DFT results

[r²SCAN] monoclinic La4O4NF [P2/m]: shear modulus μ = 41 GPa, modulus of elasticity in tension = 109 GPa
[r²SCAN] orthorhombic AlSi2C2N [Pmn2_1]: shear modulus μ = 174 GPa, modulus of elasticity in tension = 414 GPa
[band alignment (HSE06, as a correction to r2SCAN+rVV10)] hexagonal DyO3H3(10-10) surface, against: GaAs (remark: 4f levels left out): HSE06 conduction band offset relative to GaAs for the most stable surface = 2.80 eV, VBO for holes coming from GaAs (HSE06, most stable face) = 1.29 eV, lowest carrier injection barrier from GaAs calculated with the HSE06 hybrid functional = 1.29 eV
[r²SCAN] cubic V4TiO12 [P2_13], element: O: surface oxygen vacancy formation energy = 0.40 eV
[r2SCANh] monoclinic MoBa3O6 [P2_1/c]: average volume per atom = 16.8 Å^3/atom
[band alignment (HSE06, as a correction to r2SCAN+rVV10)] rhombohedral MoCdSrBaO6(0001) surface [R-3], against: GaAs (remark: about 0.8 eV more on a face of like energy): lowest carrier injection barrier from GaAs calculated with the HSE06 hybrid functional = 0.36 eV
[HSE] trigonal GaGeO3 [P-31m]: computed E_g^dir = 4.03 eV, computed fundamental gap including spin–orbit effects = 3.93 eV
[r²SCAN] orthorhombic Sn3Tl5La2 [Cmmm]: shear modulus μ = 12 GPa, modulus of elasticity in tension = 34 GPa
[HSE] triclinic Ca6Br2O12 [P-1]: computed E_g^dir = 3.30 eV
[G0W0 with spin-orbit coupling] orthorhombic Li2TeO4 [Pbcn]: computed band gap = 5.30 eV
[r²SCAN] monoclinic Mg3As2O8 [P2_1/c]: ρ_calc = 3.39 g/cm³, energy above the convex hull of competing phases = 7 meV/atom, cohesive energy = 4.81 eV per atom
[HSE] Mg2Sc2Sn2O9 [P-3]: formation enthalpy = -2.63 eV per atom
[r²SCAN] cubic AgCsGeF6 [F-43m]: self-trapping energy E_ST of a hole = 1.37 eV, depth of the hole polaron level = 2.93 eV
[r2SCAN+D4] orthorhombic As2Se2S [Pnma]: computed band gap = 1.11 eV [measured: As2Se2S (amorphous): optical gap 1.62 eV (298 K, photon energy where absorption coefficient is about 8 cm-1, optical transmission)]
[r²SCAN] tetragonal RuNi2Ta [P4_2/mmc]: average volume per atom = 12.9 Å^3/atom
[r²SCAN] Ba3Sr2Sc4WO13 [P4/mmm]: total magnetic moment per atom = 0.00 μB per atom
[r²SCAN] triclinic V7S8 [P-1]: total magnetic moment per atom = 0.00 μB per atom
[r²SCAN] tetragonal Be2CuPt(110) surface [P4/mmm]: γ_surf = 1.89 J m-2
[r2SCAN+rVV10] SnS2 [Fd-3m]: average volume per atom = 23.2 Å^3/atom
[GGA-PBEsol] orthorhombic Au2AgZr6 [Fmmm]: compression modulus = 125 GPa
[r²SCAN] orthorhombic Re2Nb3HfB4(122) surface [Amm2]: γ_surf = 3.14 J m-2
[HSE] cubic Al2Ca3Si3O12 [Ia-3d]: average volume per atom = 10.4 Å^3/atom [measured: volume 9.80 Å³/atom (293 K, diffraction)]
[r²SCAN] orthorhombic Co10ThY [Cmmm]: formation enthalpy = -0.06 eV per atom
[HSE] ReBr3 [R-3m]: computed E_g^dir = 1.48 eV, computed fundamental gap including spin–orbit effects = 1.45 eV